Relaxed structures from a DFT study of Se on O's site in SrTiO3 (Pm-3m)

They can include metastable forms and reference structures, such as a clean host or a free molecule. Learned potentials proposed many of the starting structures, and made any amorphous part.

A periodic cell (O77SeSr26Ti26, charge +2), relaxed in r2SCAN with forces of up to 0.12 eV/Å left:
130
Lattice="11.72 3.9067 0 0 11.72 -3.9067 3.9067 0 11.72" pbc="T T T"
O 2.103 7.871 -1.966
O 7.803 9.586 -1.961
Ti 1.938 9.659 -1.961
Ti 5.84 9.838 -1.961
Ti 9.713 9.786 -1.973
O 3.85 10.063 -1.951
O 6.154 11.699 -1.963
Ti 9.766 13.669 -1.96
O 7.799 13.847 -1.969
O 5.678 7.844 -1.944
O 11.705 9.929 -1.937
O 9.59 11.73 -1.931
O 11.703 13.563 -1.949
Sr 3.967 4 -0.172
Sr 11.683 7.945 -0.163
Sr 7.749 3.885 -0.09
Sr 7.747 7.837 -0.054
O 2.251 2.046 -0.002
O 5.843 1.98 -0.012
O 9.519 5.841 -0.021
O 1.959 5.881 -0.017
O 5.804 5.866 -0.008
Sr 3.904 7.836 -0.012
O 9.759 9.733 0.006
O 5.847 9.785 0.006
O 1.929 9.888 -0.042
Sr 7.813 11.707 0.033
Sr 11.669 11.712 0
O 9.736 13.668 0.004
Sr 3.946 11.693 0.106
Ti 2.425 2.17 1.92
O 9.785 3.889 1.938
O 2.45 3.99 1.941
Ti 9.411 5.777 1.903
Ti 1.926 5.918 1.932
Ti 5.702 5.858 1.935
O 1.792 7.836 1.904
O 5.985 7.821 1.949
O 11.75 9.563 1.937
O 3.896 9.675 1.949
O 9.877 11.673 1.943
O 11.713 13.75 1.948
O 1.22 0.506 1.954
O 4.055 1.44 1.97
Ti 5.936 1.971 1.955
O 5.567 3.888 1.968
O 7.631 5.661 1.964
Se 11.802 5.893 1.982
O 3.876 6.157 1.97
O 9.744 7.697 1.971
Ti 5.852 9.731 1.956
Ti 9.754 9.738 1.95
Ti 1.931 9.782 1.956
O 7.839 9.793 1.965
O 5.808 11.711 1.985
O 7.82 13.586 1.996
Ti 9.743 13.654 1.979
O 2.24 2.05 3.912
O 5.873 1.956 3.925
O 9.52 5.802 3.924
O 5.819 5.898 3.93
Sr 7.778 7.826 3.934
Sr 3.891 7.852 3.936
O 5.855 9.765 3.918
O 9.781 9.758 3.9
O 13.644 9.78 3.898
Sr 3.883 11.735 3.903
Sr 7.795 11.712 3.905
Sr 11.692 11.746 3.912
O 9.808 13.639 3.893
O 13.661 13.676 3.884
Sr 11.624 3.779 4.036
Sr 7.763 3.865 3.967
Sr 3.962 3.997 4.053
Sr 11.707 7.966 4.064
O 11.719 5.817 5.723
Ti 9.74 5.866 5.799
Ti 13.678 5.873 5.802
O 9.817 7.819 5.839
O 3.894 9.84 5.834
O 13.724 11.732 5.833
Ti 9.736 13.697 5.841
Ti 13.625 13.676 5.838
O 2.002 0.018 5.856
Ti 5.84 1.938 5.89
O 3.931 2.012 5.948
O 5.924 3.919 5.881
O 9.692 3.898 5.892
O 3.885 5.826 5.875
Ti 5.869 5.875 5.867
O 7.773 5.945 5.943
O 5.787 7.849 5.917
O 13.609 7.836 5.895
O 7.795 9.716 5.859
Ti 5.84 9.765 5.852
Ti 9.747 9.786 5.861
O 11.705 9.84 5.876
Ti 13.678 9.793 5.862
O 5.913 11.747 5.858
O 9.689 11.726 5.856
O 11.715 13.611 5.854
Sr 7.847 11.7 7.714
Sr 15.526 15.518 7.675
O 5.84 1.972 7.845
Sr 3.885 3.91 7.794
Sr 7.811 3.914 7.786
Sr 11.702 3.939 7.795
O 5.787 5.901 7.823
O 9.784 5.895 7.786
O 13.663 5.861 7.814
Sr 3.868 7.796 7.79
Sr 7.836 7.807 7.781
Sr 11.711 7.832 7.794
O 9.733 9.765 7.813
O 13.661 9.819 7.817
O 5.824 9.91 7.85
Sr 11.716 11.731 7.78
O 13.667 13.653 7.802
O 7.831 2.051 9.665
O 5.743 3.937 9.743
O 9.842 3.925 9.725
O 13.581 3.914 9.745
Ti 5.842 5.815 9.729
O 7.785 5.78 9.696
Ti 9.756 5.921 9.703
Ti 13.64 5.885 9.743
O 11.68 6.003 9.707
O 13.795 7.824 9.738
Ti 5.855 1.932 9.782
O 3.901 1.89 9.896

A periodic cell (O77SeSr26Ti26, charge +4), relaxed in r2SCAN with forces of up to 0.14 eV/Å left:
130
Lattice="11.72 3.9067 0 0 11.72 -3.9067 3.9067 0 11.72" pbc="T T T"
Ti 9.671 9.88 -2.07
O 11.72 13.546 -2.051
Ti 1.96 9.684 -1.96
Ti 5.838 9.791 -1.969
O 7.785 9.754 -2.041
O 1.824 11.674 -2.007
O 9.625 11.767 -1.961
Ti 9.806 13.706 -1.977
O 2.07 7.811 -1.862
O 3.902 9.859 -1.865
O 5.954 11.74 -1.906
O 7.844 13.832 -1.809
Sr 11.594 8.123 -0.658
Sr 7.775 3.86 -0.072
Sr 3.916 3.957 -0.062
O 1.971 5.739 -0.002
O 5.707 5.889 0.005
Sr 3.919 7.833 -0.013
Sr 7.785 7.864 -0.045
O 5.917 9.724 0.008
O 1.856 9.802 0.008
O 9.709 9.755 -0.04
Sr 7.825 11.7 0.002
Sr 11.684 11.744 -0.042
O 9.883 13.697 -0.005
O 10.06 5.947 0.063
Sr 4.029 11.571 0.123
O 1.464 2.115 0.286
Se 12.093 6.779 1.51
O 3.992 1.868 1.67
O 7.758 5.731 1.793
O 7.8 13.664 1.805
Ti 5.986 1.958 1.914
O 5.768 3.894 1.935
O 9.981 3.964 1.931
Ti 5.728 5.82 1.935
Ti 1.872 5.959 1.901
O 1.894 7.783 1.901
O 3.896 9.706 1.894
Ti 9.763 9.72 1.906
O 11.69 9.692 1.891
O 5.837 11.711 1.927
O 9.771 11.71 1.935
Ti 9.741 13.639 1.931
O 3.826 5.773 2.039
Ti 9.52 5.832 1.955
O 5.856 7.777 2.013
O 9.649 7.785 2.034
Ti 5.875 9.726 1.964
Ti 1.933 9.819 1.953
O 7.802 9.761 2
O 13.686 15.602 2.024
O 11.702 13.678 2.07
Ti 2.325 1.655 2.18
O 1.809 3.73 2.206
Sr 7.833 11.666 3.844
O 5.687 1.979 3.909
O 5.935 5.806 3.891
O 9.751 5.84 3.852
Sr 3.891 7.847 3.9
Sr 7.792 7.843 3.935
O 5.796 9.836 3.92
O 9.814 9.793 3.909
O 13.573 9.783 3.898
Sr 3.894 11.686 3.906
Sr 11.667 11.75 3.894
O 13.755 13.637 3.909
O 9.589 13.668 3.924
O 2.239 1.757 3.972
Sr 11.692 3.845 3.99
Sr 7.795 3.898 3.961
Sr 3.932 3.951 3.98
Sr 11.641 7.975 4.176
O 11.748 5.854 5.7
O 11.702 13.675 5.732
Ti 5.845 1.934 5.789
O 3.904 5.858 5.784
Ti 5.877 5.878 5.816
O 5.848 7.823 5.785
O 13.671 7.794 5.835
O 7.796 9.782 5.793
Ti 9.732 9.799 5.84
Ti 13.671 9.828 5.805
Ti 9.718 13.691 5.847
Ti 13.633 13.682 5.827
O 5.863 3.907 5.91
O 9.758 3.91 5.867
Ti 9.783 5.846 5.862
O 7.836 5.872 5.89
O 9.761 7.82 5.864
O 3.898 9.775 5.93
Ti 5.838 9.761 5.858
O 11.701 9.786 5.919
O 9.725 11.737 5.868
O 13.672 11.732 5.853
Ti 13.678 5.874 5.952
O 5.833 11.77 6.008
O 3.917 1.959 6.084
Sr 3.891 3.984 7.696
Sr 3.869 11.619 7.734
Sr 7.856 11.628 7.735
Sr 11.699 11.729 7.743
O 6.069 1.875 7.822
Sr 7.828 3.924 7.766
Sr 11.686 3.887 7.813
O 13.488 5.832 7.833
O 5.843 5.948 7.778
O 9.905 5.859 7.807
Sr 3.901 7.816 7.75
Sr 7.849 7.815 7.768
Sr 11.7 7.853 7.822
O 5.941 9.688 7.823
O 9.673 9.791 7.819
O 13.684 9.813 7.767
O 9.963 13.659 7.816
O 13.56 13.696 7.812
O 3.901 2.008 9.574
Ti 5.852 1.952 9.605
O 13.613 7.84 9.643
O 5.831 3.929 9.667
O 7.826 5.841 9.66
Ti 5.923 5.894 9.671
O 3.897 6.071 9.665
O 9.742 7.819 9.745
O 9.761 3.911 9.781
O 13.669 3.927 9.783
Ti 9.79 5.885 9.765
Ti 13.672 5.873 9.752
O 7.752 1.987 10.048
O 11.73 5.869 9.973

A periodic cell (O77SeSr26Ti26, charge +1, atomic moments summing to 0.8 μB), relaxed in r2SCAN:
130
Lattice="11.72 3.9067 0 0 11.72 -3.9067 3.9067 0 11.72" pbc="T T T"
O 7.838 13.661 -2.073
O 1.963 7.821 -1.975
O 3.937 9.742 -2.044
Ti 1.991 9.826 -1.966
Ti 5.872 9.802 -1.981
Ti 9.76 9.816 -2.002
O 5.96 11.697 -1.984
O 9.77 11.737 -1.955
Ti 9.802 13.715 -1.972
O 7.833 9.733 -1.893
O 2.093 11.702 -1.916
O 11.727 13.75 -1.884
Sr 11.719 8.023 -0.225
Sr 7.765 3.841 -0.095
Sr 3.942 3.955 -0.09
Sr 3.901 7.846 -0.056
Sr 7.753 7.896 -0.093
O 2.182 1.948 0.045
O 5.785 1.964 -0.01
O 6.003 5.847 -0.006
O 1.858 5.872 -0.011
O 9.354 5.867 -0.011
O 2.029 9.729 -0.001
O 5.795 9.774 -0.012
O 9.854 9.784 -0.017
Sr 3.952 11.668 0.048
Sr 7.846 11.721 -0.015
Sr 11.728 11.744 -0.03
O 9.691 13.679 -0.009
Se 11.703 5.981 1.813
O 3.892 6.056 1.808
Ti 5.981 1.974 1.941
O 5.747 3.902 1.946
O 9.597 3.902 1.906
Ti 1.929 5.826 1.927
Ti 9.356 5.847 1.871
Ti 5.742 5.875 1.915
O 5.974 7.832 1.931
O 9.405 7.829 1.916
Ti 1.959 9.729 1.948
Ti 9.74 9.707 1.929
Ti 5.879 9.755 1.943
O 7.804 9.953 1.872
O 2.022 11.719 1.933
O 9.899 11.711 1.942
O 11.729 13.752 1.873
Ti 2.321 1.985 1.988
O 2.329 3.917 1.956
O 1.817 7.793 1.983
O 11.725 9.524 2.014
O 3.904 9.677 2.016
O 5.758 11.727 1.971
Ti 9.782 13.627 1.953
O 4.086 1.774 2.139
O 7.831 13.595 2.079
O 7.626 5.759 2.309
O 9.92 5.87 3.837
O 6.04 1.947 3.92
O 1.975 1.984 3.916
O 2.047 5.83 3.906
O 5.609 5.886 3.925
Sr 3.884 7.823 3.898
Sr 7.777 7.85 3.929
O 5.939 9.764 3.901
O 9.713 9.76 3.89
Sr 3.912 11.698 3.891
Sr 7.814 11.707 3.902
Sr 11.713 11.708 3.901
O 9.872 13.667 3.9
O 13.601 13.689 3.899
Sr 7.821 3.847 3.969
Sr 11.748 3.848 3.976
Sr 3.955 3.927 3.975
Sr 11.739 7.907 4.057
O 7.823 5.903 5.657
O 3.933 2.025 5.775
O 9.727 3.911 5.84
Ti 9.778 5.846 5.829
Ti 5.873 5.865 5.812
O 9.816 7.814 5.845
O 3.915 9.79 5.766
Ti 5.868 9.761 5.843
Ti 9.775 9.769 5.847
O 11.724 9.822 5.783
O 13.721 11.718 5.828
Ti 9.752 13.67 5.836
Ti 13.663 13.661 5.836
Ti 5.868 1.93 5.858
O 5.926 3.907 5.866
O 11.74 5.818 5.942
Ti 13.702 5.849 5.852
O 5.838 7.815 5.871
O 13.632 7.818 5.899
O 7.819 9.738 5.919
Ti 13.706 9.773 5.854
O 5.879 11.721 5.868
O 9.729 11.721 5.851
O 11.725 13.633 5.932
O 3.905 5.819 6.012
Sr 3.917 11.574 7.684
O 5.743 1.951 7.843
Sr 3.927 3.912 7.79
Sr 7.82 3.898 7.795
Sr 11.724 3.89 7.787
O 13.832 5.834 7.822
O 6.01 5.863 7.796
O 9.62 5.864 7.769
Sr 3.928 7.815 7.794
Sr 7.831 7.828 7.788
Sr 11.731 7.832 7.796
O 5.792 9.774 7.808
O 9.848 9.759 7.795
O 13.567 9.799 7.807
Sr 7.861 11.694 7.778
Sr 11.736 11.716 7.782
O 13.776 13.644 7.795
O 11.71 5.873 9.545
O 3.917 5.89 9.632
O 7.814 1.981 9.664
O 9.793 3.907 9.738
Ti 5.896 5.912 9.707
Ti 9.792 5.883 9.713
Ti 13.666 5.87 9.738
O 9.774 7.804 9.748
O 13.709 7.811 9.744
Ti 5.854 1.964 9.766
O 5.839 3.908 9.766
O 13.655 3.904 9.788
O 7.826 5.854 9.864
O 3.893 1.933 9.996

A periodic cell (O77SeSr26Ti26, charge +3, atomic moments summing to 0.8 μB), relaxed in r2SCAN:
130
Lattice="11.72 3.9067 0 0 11.72 -3.9067 3.9067 0 11.72" pbc="T T T"
O 5.693 7.828 -1.95
O 2.111 7.852 -1.956
Ti 1.944 9.636 -1.959
O 7.807 9.591 -1.953
Ti 5.838 9.838 -1.96
Ti 9.708 9.785 -1.979
O 11.722 9.907 -1.97
O 6.145 11.695 -1.951
O 11.709 13.548 -1.957
Ti 9.777 13.662 -1.957
O 7.808 13.842 -1.952
O 3.855 10.051 -1.945
O 9.602 11.721 -1.945
Sr 11.684 7.976 -0.187
Sr 7.753 3.865 -0.091
Sr 3.962 3.982 -0.148
Sr 7.755 7.842 -0.057
O 9.537 5.818 -0.014
O 1.947 5.851 -0.016
O 5.848 5.851 -0.003
Sr 3.91 7.832 -0.011
O 9.78 9.746 -0.003
O 5.847 9.77 0.005
O 1.921 9.894 -0.043
Sr 7.82 11.7 0.031
Sr 11.669 11.703 -0.005
O 9.754 13.65 0.009
O 2.102 2.061 0.054
Sr 3.956 11.68 0.108
O 4.053 1.449 1.935
O 9.799 3.882 1.933
Ti 5.698 5.848 1.947
Ti 9.402 5.77 1.893
Ti 1.925 5.921 1.939
Se 11.807 5.866 1.92
O 3.881 6.157 1.938
O 9.737 7.694 1.93
O 1.79 7.828 1.888
O 11.756 9.544 1.947
O 3.899 9.661 1.946
O 1.156 0.512 1.963
Ti 5.952 1.97 1.962
Ti 2.439 2.187 1.993
O 5.575 3.883 1.968
O 2.467 3.99 1.978
O 7.641 5.655 2.044
O 5.995 7.812 1.953
Ti 5.856 9.717 1.954
Ti 9.756 9.725 1.95
Ti 1.936 9.772 1.963
O 7.843 9.792 1.953
O 2.013 11.728 1.958
O 5.804 11.703 1.982
O 9.886 11.666 1.956
O 7.817 13.573 1.981
Ti 9.743 13.633 1.988
O 11.709 13.741 1.981
O 2.19 2.023 3.9
O 5.866 1.955 3.925
O 9.733 5.811 3.87
O 5.773 5.89 3.931
Sr 3.892 7.841 3.938
Sr 7.787 7.824 3.926
O 9.776 9.731 3.899
O 5.865 9.76 3.919
O 13.667 9.786 3.901
Sr 3.891 11.713 3.901
Sr 7.795 11.696 3.904
Sr 11.693 11.732 3.916
O 9.753 13.637 3.907
O 13.674 13.655 3.884
Sr 7.789 3.85 3.986
Sr 11.614 3.754 4.083
Sr 3.971 3.991 4.08
Sr 11.706 7.958 4.073
O 11.736 5.801 5.779
O 7.814 5.929 5.813
Ti 9.767 5.859 5.845
Ti 13.681 5.862 5.845
O 9.826 7.808 5.849
O 3.902 9.815 5.833
O 13.726 11.72 5.844
O 11.713 13.6 5.832
Ti 13.625 13.659 5.835
Ti 5.849 1.923 5.885
O 3.929 2.012 5.93
O 5.936 3.911 5.888
O 9.696 3.891 5.881
O 3.899 5.813 5.91
Ti 5.872 5.864 5.862
O 5.807 7.836 5.916
O 13.615 7.824 5.88
Ti 5.846 9.749 5.851
O 7.802 9.708 5.862
Ti 9.749 9.779 5.864
O 11.709 9.828 5.865
Ti 13.677 9.785 5.865
O 5.907 11.739 5.873
O 9.688 11.715 5.852
Ti 9.737 13.689 5.855
Sr 15.519 15.471 7.638
Sr 7.846 11.684 7.713
Sr 3.893 3.906 7.799
Sr 7.816 3.895 7.8
Sr 11.701 3.918 7.814
O 5.874 5.896 7.813
O 9.759 5.876 7.779
O 13.678 5.86 7.812
Sr 3.872 7.783 7.784
Sr 7.84 7.796 7.776
Sr 11.712 7.832 7.805
O 9.739 9.761 7.815
O 13.649 9.795 7.816
Sr 11.715 11.722 7.781
O 13.658 13.648 7.798
O 5.851 1.955 7.851
O 5.829 9.903 7.856
O 5.75 3.925 9.733
O 9.836 3.908 9.731
O 13.587 3.899 9.737
Ti 5.856 5.803 9.731
O 7.804 5.769 9.734
Ti 9.759 5.914 9.734
Ti 13.649 5.875 9.737
O 11.689 5.978 9.7
O 13.784 7.812 9.747
Ti 5.841 1.92 9.773
O 7.806 2.035 9.761
O 3.892 1.881 9.879
O 9.784 1.964 11.715

A periodic cell (O35SeSr12Ti12, charge +2), relaxed in r2SCAN with forces of up to 0.22 eV/Å left:
60
Lattice="3.9067 7.8133 3.9067 3.9067 3.9067 -7.8133 -3.9067 7.8133 -3.9067" pbc="T T T"
O 0.03 9.756 -9.74
O 1.967 9.768 -7.816
O 2.174 13.634 -7.805
Sr 0.008 11.611 -7.699
O 2.421 4.192 -5.872
Se 3.929 5.9 -5.88
Ti 1.602 5.965 -5.912
O 5.308 7.476 -5.869
O 1.744 7.838 -5.877
O -0.013 9.794 -5.928
Ti 1.916 9.754 -5.859
O 3.877 9.784 -5.862
Ti 5.784 9.824 -5.874
Ti 1.967 13.635 -5.894
O 3.911 13.672 -5.878
Ti -1.958 9.759 -5.781
O 1.935 11.724 -5.835
Ti 5.854 13.717 -5.827
O 1.942 15.677 -5.847
Sr 0.012 11.729 -3.978
Sr 3.833 11.733 -3.969
O 1.911 2.024 -3.933
O 1.759 5.92 -3.885
Sr 0.007 7.801 -3.913
O -1.709 9.701 -3.92
O 1.98 9.742 -3.907
O 5.873 9.745 -3.911
O 1.899 13.669 -3.926
O 5.607 13.721 -3.919
Sr 3.826 15.677 -3.938
Sr 0.003 3.895 -3.849
Sr 3.899 7.938 -3.763
O 3.921 5.876 -2.076
Ti -1.922 5.866 -1.96
Ti 1.966 5.868 -2.027
O 3.994 9.96 -1.994
O 1.961 11.723 -1.952
Ti 1.82 13.631 -1.978
O 1.891 15.597 -2.015
O 1.951 3.907 -1.948
O 0.012 5.84 -1.92
O -1.741 7.784 -1.932
O 2.011 7.846 -1.887
Ti -1.582 9.63 -1.904
Ti 5.931 9.73 -1.931
Ti 2.088 9.811 -1.928
O 0.16 9.941 -1.936
O -0.089 13.47 -1.94
O 3.756 13.52 -1.918
O -0.009 1.942 -1.792
Sr -0.019 4.043 -0.142
Sr 0 15.505 -0.124
O 1.969 5.787 0.033
Sr 0.082 7.769 0.042
Sr 3.91 7.812 0
O 2.052 9.77 0.024
O 1.896 13.701 0.003
Sr 0.073 11.712 0.07
O 1.975 11.72 1.923
O 1.971 7.768 1.952

A periodic cell (O35SeSr12Ti12, charge +2), relaxed in r2SCAN with forces of up to 0.47 eV/Å left:
60
Lattice="3.9067 7.8133 3.9067 3.9067 3.9067 -7.8133 -3.9067 7.8133 -3.9067" pbc="T T T"
O 1.665 11.941 -9.762
Ti 1.901 9.692 -9.727
O -0.07 9.896 -9.735
O -1.975 9.748 -7.753
O 1.901 9.752 -7.79
Sr 3.906 11.697 -7.775
O 2.241 13.728 -7.8
Sr 3.954 15.654 -7.718
Sr -0.044 11.419 -7.467
Ti 1.603 5.797 -5.872
O -0.121 6.208 -5.872
O 2.259 7.683 -5.856
O 3.923 9.871 -5.926
Ti 1.98 13.666 -5.926
O 2.05 15.61 -5.852
O 5.719 7.858 -5.802
O 0.037 9.536 -5.81
Ti 1.973 9.639 -5.816
Ti -2.028 9.672 -5.806
O 1.877 11.68 -5.833
O 3.92 13.552 -5.783
Ti 5.827 13.628 -5.812
O 5.741 15.647 -5.807
Se 4.074 5.272 -5.708
Sr 3.838 11.656 -3.98
Sr 0.07 11.762 -4.004
O -1.991 5.863 -3.86
O 1.753 5.883 -3.91
Sr -0.042 7.808 -3.859
O 2.057 9.693 -3.902
O 5.816 9.808 -3.893
O -1.792 9.889 -3.881
O 5.755 13.606 -3.874
O 1.882 13.677 -3.893
Sr 3.812 15.611 -3.947
Sr -0.035 3.844 -3.795
Sr 3.945 7.83 -3.842
O 3.894 5.892 -2.078
Ti 1.942 5.841 -1.999
Ti 5.839 9.794 -1.954
Ti -1.607 10.026 -1.982
O 0.17 9.952 -2.003
O 2.189 11.736 -1.952
Ti 1.869 13.586 -1.972
O 1.951 3.927 -1.946
O -0.104 5.953 -1.887
O 1.862 7.812 -1.89
O 3.922 9.538 -1.882
Ti 2.083 9.707 -1.904
O 5.413 11.703 -1.916
O -0.019 13.482 -1.924
O 1.731 15.633 -1.901
O -0.031 2.053 -1.823
Sr -0.077 15.422 -0.205
Sr 0.004 3.922 -0.027
O 1.997 5.821 -0.003
Sr 3.926 7.754 -0.035
O 1.958 9.809 0.041
Ti 1.905 5.88 1.896
O 2.059 7.801 1.893

A periodic cell (O77SeSr26Ti26, charge +4), relaxed in r2SCAN with forces of up to 0.12 eV/Å left:
130
Lattice="11.72 3.9067 0 0 11.72 -3.9067 3.9067 0 11.72" pbc="T T T"
O 7.86 13.791 -2.076
O 2.022 7.81 -2.034
O 3.913 9.831 -1.977
Ti 1.986 9.684 -1.933
O 7.82 9.732 -1.919
Ti 5.865 9.809 -1.915
Ti 9.755 9.832 -1.941
O 1.869 11.685 -1.859
O 5.955 11.731 -1.934
O 9.716 11.751 -1.949
O 11.737 13.605 -1.886
Ti 9.83 13.68 -1.943
Sr 11.665 8.004 -0.277
Sr 3.936 3.928 -0.076
O 2.184 1.752 -0.039
O 5.734 1.941 0.01
Sr 7.794 3.888 -0.038
O 1.889 5.933 -0.005
O 5.97 5.852 0.01
O 9.717 5.856 0.033
Sr 3.911 7.816 0.021
Sr 7.784 7.868 -0.001
O 2.016 9.664 0.006
O 5.828 9.758 0.012
O 9.817 9.806 -0.024
Sr 7.851 11.695 0.046
Sr 11.706 11.728 0.021
O 9.681 13.683 -0.005
Sr 3.995 11.621 0.077
O 1.808 3.762 1.683
Ti 2.311 1.682 1.757
O 9.681 7.796 1.82
O 9.947 3.968 1.939
O 3.844 5.74 1.872
O 5.825 7.777 1.928
O 7.814 9.758 1.924
O 11.723 13.658 1.881
Ti 5.992 1.966 1.953
O 5.824 3.893 1.961
Ti 5.739 5.837 1.993
Ti 9.53 5.832 1.973
Ti 1.888 5.971 1.991
Ti 5.876 9.743 1.991
Ti 9.78 9.72 1.997
Ti 1.95 9.832 1.964
O 3.899 9.771 2.011
O 11.707 9.753 1.969
O 5.844 11.714 1.986
O 9.759 11.716 1.976
Ti 9.766 13.641 1.983
O 7.77 5.77 2.147
O 1.957 7.799 2.053
O 3.997 1.897 2.219
Se 12.067 6.835 2.386
O 1.452 2.153 3.605
O 10.124 5.972 3.792
O 6.059 1.928 3.914
O 1.962 5.735 3.91
O 5.719 5.887 3.903
Sr 3.919 7.859 3.936
O 5.917 9.7 3.905
O 9.757 9.723 3.928
Sr 3.942 11.676 3.923
Sr 7.819 11.703 3.883
O 9.881 13.716 3.906
O 13.606 13.771 3.892
Sr 7.802 3.846 3.978
Sr 11.684 3.825 3.976
Sr 3.919 3.96 3.969
Sr 7.811 7.852 3.965
Sr 11.7 11.762 3.951
Sr 11.646 8.067 4.618
O 3.856 1.954 5.585
O 1.931 0.039 5.708
O 7.845 5.853 5.661
Ti 5.86 1.946 5.818
O 5.844 3.906 5.823
O 9.789 3.929 5.806
O 3.918 9.797 5.802
O 5.877 11.72 5.752
O 9.693 11.748 5.833
O 13.738 11.747 5.769
Ti 9.781 5.843 5.949
O 3.926 5.883 5.937
Ti 5.904 5.866 5.87
O 5.884 7.814 5.899
Ti 5.848 9.763 5.874
O 7.807 9.785 5.902
Ti 9.72 9.842 5.939
Ti 13.747 9.858 5.927
O 11.721 13.638 5.949
Ti 9.748 13.707 5.86
Ti 13.663 13.705 5.872
O 7.808 1.963 5.99
Ti 13.693 5.89 6.036
O 9.712 7.835 5.98
O 13.7 7.821 5.967
O 11.719 9.947 5.973
O 11.742 5.911 6.055
Sr 7.899 11.624 7.718
O 5.678 1.998 7.787
Sr 7.822 3.897 7.805
Sr 3.932 3.972 7.81
O 5.991 5.814 7.798
O 9.647 5.807 7.812
O 13.881 5.782 7.826
Sr 3.944 7.829 7.827
Sr 7.84 7.812 7.827
O 5.821 9.835 7.816
O 9.765 9.82 7.844
O 13.665 9.849 7.822
Sr 3.911 11.649 7.75
Sr 11.744 11.748 7.825
O 13.771 13.667 7.804
Sr 11.703 3.909 7.857
Sr 11.715 7.877 7.961
O 7.806 2.005 9.603
Ti 5.862 1.93 9.67
O 3.926 5.91 9.687
O 11.746 5.889 9.668
O 13.706 7.818 9.717
O 5.845 3.907 9.821
O 9.806 3.911 9.798
O 13.659 3.92 9.8
Ti 5.9 5.854 9.776
Ti 9.782 5.888 9.82
Ti 13.696 5.87 9.846
O 9.751 7.815 9.751
O 3.925 1.949 9.938
O 7.835 5.839 9.866

A periodic cell (O77SeSr26Ti26, charge +4), relaxed in r2SCAN with forces of up to 0.14 eV/Å left:
130
Lattice="11.72 3.9067 0 0 11.72 -3.9067 3.9067 0 11.72" pbc="T T T"
O 9.596 11.757 -2.06
O 2.105 7.849 -1.977
O 7.804 9.677 -1.956
Ti 5.848 9.831 -1.955
O 11.727 9.907 -1.972
O 3.888 10.032 -1.959
Ti 1.982 9.737 -1.946
Ti 9.767 9.713 -1.936
O 1.604 11.83 -1.858
O 6.071 11.765 -1.92
Ti 9.814 13.532 -1.921
O 11.724 13.512 -1.902
O 7.883 13.985 -1.903
Sr 7.75 3.865 -0.1
O 9.756 5.75 -0.053
Sr 7.665 7.938 -0.135
Sr 11.745 7.878 -0.066
Sr 3.917 3.939 -0.028
O 1.924 5.867 0.008
O 5.861 5.907 -0.003
Sr 3.897 7.82 0.009
O 2.033 9.681 0.039
O 5.826 9.768 0.003
O 9.786 9.931 -0.014
Sr 11.76 11.627 0.049
Sr 7.81 11.722 0.037
O 9.792 13.581 0.019
O 1.78 1.978 0.064
Sr 3.933 11.691 0.063
Sr 11.852 14.999 0.298
Ti 9.382 6.072 1.665
O 9.551 7.862 1.688
O 3.958 1.757 1.839
Ti 2.202 1.946 1.92
O 5.658 3.892 1.923
O 3.869 5.906 1.924
O 7.797 9.852 1.947
O 7.81 13.641 1.939
Ti 5.996 1.992 1.966
O 1.939 3.865 1.982
O 7.711 5.598 1.975
Ti 1.928 5.833 1.984
Ti 5.736 5.853 1.993
O 1.922 7.768 1.986
O 5.949 7.793 1.969
O 3.932 9.681 2.01
O 11.696 9.685 1.977
Ti 5.883 9.753 1.976
Ti 9.744 9.839 1.966
O 1.992 11.69 1.987
O 5.797 11.724 1.961
Ti 9.715 13.655 2.037
Ti 2.044 9.661 2.076
O 9.771 11.717 2.066
O 11.725 13.578 2.144
O 10.257 4.211 2.152
Se 11.342 5.455 2.884
O 9.908 6.156 3.744
O 2.101 2.024 3.904
O 5.835 1.985 3.907
O 1.98 5.895 3.934
O 5.8 5.859 3.903
O 9.748 9.66 3.893
O 5.875 9.776 3.927
Sr 3.91 11.707 3.906
Sr 7.778 11.724 3.932
O 9.67 13.767 3.932
Sr 3.924 3.926 3.984
Sr 7.796 3.875 4.005
Sr 3.921 7.798 3.984
Sr 7.766 7.888 3.964
Sr 11.725 11.74 3.959
O 13.754 13.615 3.961
Sr 11.795 8.096 4.094
O 9.786 3.911 5.748
O 7.872 5.903 5.709
O 11.732 5.845 5.808
Ti 13.651 5.833 5.804
O 9.697 11.736 5.784
O 11.728 13.632 5.831
Ti 5.827 1.94 5.871
O 3.917 1.997 5.923
O 5.915 3.923 5.877
O 3.933 5.851 5.904
Ti 5.896 5.852 5.884
O 5.854 7.827 5.88
O 9.827 7.821 5.926
O 13.645 7.843 5.868
O 7.817 9.735 5.871
O 3.922 9.828 5.907
Ti 5.856 9.767 5.873
Ti 9.749 9.769 5.878
Ti 13.723 9.772 5.93
O 11.722 9.852 5.871
O 5.91 11.74 5.882
Ti 9.75 13.676 5.89
Ti 13.674 13.663 5.919
Ti 9.797 5.856 5.962
O 13.74 11.752 5.983
Sr 3.943 11.676 7.726
Sr 7.855 11.696 7.734
O 5.913 1.964 7.841
Sr 3.913 3.898 7.8
Sr 11.722 3.867 7.836
O 9.743 5.81 7.788
O 5.938 5.877 7.807
O 13.64 5.926 7.792
Sr 3.959 7.792 7.824
Sr 7.828 7.828 7.816
Sr 11.721 7.84 7.82
O 13.673 9.736 7.84
O 5.866 9.824 7.846
O 9.753 9.845 7.812
Sr 11.71 11.683 7.779
O 9.861 13.645 7.817
Sr 7.791 3.898 7.863
O 13.678 13.875 7.872
O 3.888 1.909 9.719
O 13.599 3.926 9.678
Ti 13.664 5.829 9.651
O 11.703 5.984 9.745
O 9.633 7.853 9.722
Ti 5.838 1.95 9.76
O 5.772 3.928 9.771
O 9.83 3.928 9.799
O 7.812 5.782 9.788
Ti 5.88 5.855 9.775
Ti 9.763 5.878 9.824
O 13.76 7.837 9.847
O 7.791 2.036 9.892
